Simulation summary

Q: What does r²SCAN give for CuInF6 (P312, trigonal)?
A: The volume is 12.1 A^3/atom.

Q: What does r2SCAN+U give for Rb2NaCrF5 (P4/mmm)?
A: The volume is 17.2 A^3/atom.

Q: What does r²SCAN give for ordered Zr0.5Ti0.5O2 (Pnc2, orthorhombic)?
A: The volume is 11.3 A^3/atom.

Q: What does r²SCAN give for Sc2CuGa8 (P4/mmm, tetragonal)?
A: The volume is 16.7 A^3/atom.

Task: estimate the HSE result for SrAlAsS (P3m1, trigonal).
Answer: volume 25.6 A^3/atom

Task: estimate the GGA-PBE result for KNaS (Pnma, orthorhombic).
Answer: volume 25.7 A^3/atom

Task: estimate the GGA-PBE result for YMg3 (R-3m, rhombohedral).
Answer: volume 25.4 A^3/atom

Q: What does r2SCAN+rVV10 give for Li2CaSiS4 (I-42m, tetragonal)?
A: The volume is 19.1 A^3/atom.

Task: estimate the rev-vdW-DF2 result for Pd2TaS4 (P4/mmm).
Answer: volume 19.8 A^3/atom

Task: estimate the r²SCAN result for Sr3Co2O6 (Immm, orthorhombic).
Answer: volume 13.4 A^3/atom

Task: estimate the r²SCAN result for Ca6Bi2As (P-62m).
Answer: volume 30.8 A^3/atom

Task: estimate the GGA-PBE result for CeGa2 (Imma, orthorhombic).
Answer: volume 21.7 A^3/atom

Q: What does r²SCAN give for YNiGaGe2 (Cmmm, orthorhombic)?
A: The volume is 18.0 A^3/atom.

Task: estimate the r2SCAN+U result for CuMnF6 (P-1, triclinic).
Answer: volume 11.4 A^3/atom

Task: estimate the GGA-PBEsol result for TiBe2 (Fd-3m).
Answer: volume 10.8 A^3/atom

When NaLi2N (Cmmm) is measured, the volume is 13.53 Å³/atom (diffraction).
Q: What does r²SCAN give for NaLi2N (R-3m, rhombohedral)?
A: The volume is 11.8 A^3/atom.

Task: estimate the r²SCAN result for La2YbScO6 (P21/c, monoclinic).
Answer: volume 14.0 A^3/atom

Task: estimate the r²SCAN result for KHgTl (P63/mmc, hexagonal).
Answer: volume 32.3 A^3/atom

Q: What does r²SCAN give for CaAuF7 (P-1, triclinic)?
A: The volume is 13.4 A^3/atom.

Q: What does r2SCAN+U give for Hg3FeF6 (R-3, rhombohedral)?
A: The volume is 18.6 A^3/atom.

Task: estimate the r2SCAN+U result for KLiUF8 (I-4, tetragonal).
Answer: volume 15.1 A^3/atom

Q: What does r²SCAN give for Gd2AuBi4 (P-4m2)?
A: The volume is 29.1 A^3/atom.

Q: What does GGA-PBE give for TiMnCo2Sb2 (I-42d, tetragonal)?
A: The volume is 16.9 A^3/atom.

Q: What does GGA-PBE give for Ba2Ca3AuBi3 (P63/mcm, hexagonal)?
A: The volume is 35.3 A^3/atom.